{"formula": "Ta3AuC2", "sg": "P63/mmc", "xc": "r²SCAN", "atomic volume [Å³ per atom]": 13.6}
{"formula": "monoclinic RuP₄", "sg": "C2/c, No. 15", "observed": "RuP4 (P-1): volume = 15.44 Å³/atom (diffraction)", "xc": "r²SCAN", "atomic volume [Å³ per atom]": 15.9}
{"formula": "tetragonal GaVMn₂", "sg": "P4/mmm, No. 123", "observed": "GaVMn2 (Fm-3m): volume = 14.15 Å³/atom (diffraction)", "xc": "r²SCAN", "atomic volume [Å³ per atom]": 14.1}
{"formula": "orthorhombic Na₅CuO₄H₂", "sg": "Pnma, No. 62", "observed": "volume = 13.54 Å³/atom (diffraction)", "xc": "r²SCAN", "atomic volume [Å³ per atom]": 13.0}